Simulation summary

Experiment gives bulk In3PAs2 (alloy, F-43m) a band gap of 0.7 eV (0 K, transmission edge and photoluminescence). At the HSEsol level, the In<sub>3</sub>PAs<sub>2</sub> (110) surface in C222<sub>1</sub>, orthorhombic (5.7 Å slab) shows a computed direct gap E<sub>g</sub>,dir of 1.702 eV.
Measurements on bulk MgO (magnesia, Fm-3m) find a band gap of 7.8 eV. At the DFT-PBE level, the (110) surface of MgO in Fm-3m (10.5 Å film) shows a computed direct gap E<sub>g</sub>,dir of 2.048 eV.
According to HSE06@PBE, the ordered Ga<sub>0.2</sub>Al<sub>0.8</sub>P (100) surface in I-4, tetragonal (8.6 Å slab) has a computed direct gap E<sub>g</sub>,dir of 1.623 eV.
At the DFT-PBEsol level, the ordered MgS<sub>0.6</sub>Se<sub>0.4</sub> (010) surface in Cm, monoclinic (6.1 Å slab) shows a computed direct gap E<sub>g</sub>,dir of 2.785 eV.
According to DFT (LDA), the Pb<sub>4</sub>SnSe<sub>5</sub> (110) surface in I4/mmm, tetragonal (12.1 Å slab) has a computed direct gap E<sub>g</sub>,dir of 0.597 eV.
According to HSE06@PBE, the SiGe<sub>5</sub> (100) surface in I-4m2, tetragonal (6.0 Å thick hydrogen-passivated film) has a computed direct gap E<sub>g</sub>,dir of 2.139 eV.
At the HSE06@PBE level, a (11-20) slab of YAlO<sub>3</sub> (yttrium orthoaluminate) in R-3c, rhombohedral (10.6 Å slab) shows a computed direct gap E<sub>g</sub>,dir of 5.641 eV.
In the lab, bulk Si (Fd-3m) shows a smallest direct gap of 3.43 eV (0 K, at zone centre). At the HSE06@PBE level, the (110) surface of diamond cubic Si in Fd-3m (5.8 Å film, hydrogen-capped) shows a computed direct gap E<sub>g</sub>,dir of 2.160 eV.
As measured, bulk CdCl2 (R-3m) has a band gap of 6.4 eV (single crystal, near-normal-incidence reflectance). According to PBE+D3(BJ), an atomically thin sheet of CdCl<sub>2</sub> (cadmium chloride) in R-3m, rhombohedral (3-layer stack) has a computed direct gap E<sub>g</sub>,dir of 3.685 eV.
Measurements on bulk WS2 (P63/mmc) find a smallest direct gap of 2.0 eV (300 K, A exciton transition energy, exciton binding not added). At the DFT (LDA) level, a sheet of WS2 in P63/mmc (1 layer) shows a computed direct gap E<sub>g</sub>,dir of 1.994 eV.
Measurements on bulk ZnO (zinc blende, F-43m) find a band gap of 3.27 eV. According to DFT-r2SCAN, the zinc-blende ZnO (110) surface (8.0 Å slab) has a computed direct gap E<sub>g</sub>,dir of 1.608 eV.
According to HSE06@PBE, the (010) surface of Na2LiN3O6 in Imm2 (5.1 Å film) has a computed direct gap E<sub>g</sub>,dir of 4.566 eV.
At the HSE06@PBE level, an atomically thin sheet of In<sub>3</sub>Ga<sub>3</sub>Se<sub>4</sub>Te<sub>2</sub> in Cm, monoclinic (2-layer stack) shows a computed direct gap E<sub>g</sub>,dir of 1.735 eV.
According to DFT-r2SCAN, the Ge<sub>3</sub>Si<sub>2</sub>C (100) surface in Imm2, orthorhombic (9.1 Å slab) has a computed direct gap E<sub>g</sub>,dir of 0.283 eV.
At the PBEsol+D3(BJ) level, the (11-20) surface of InBPAs in P3m1 (3.7 Å film) shows a computed direct gap E<sub>g</sub>,dir of 1.067 eV.
At the HSE06@PBE level, an atomically thin sheet of InGaSSe in R3m, rhombohedral (2-layer stack) shows a computed direct gap E<sub>g</sub>,dir of 1.928 eV.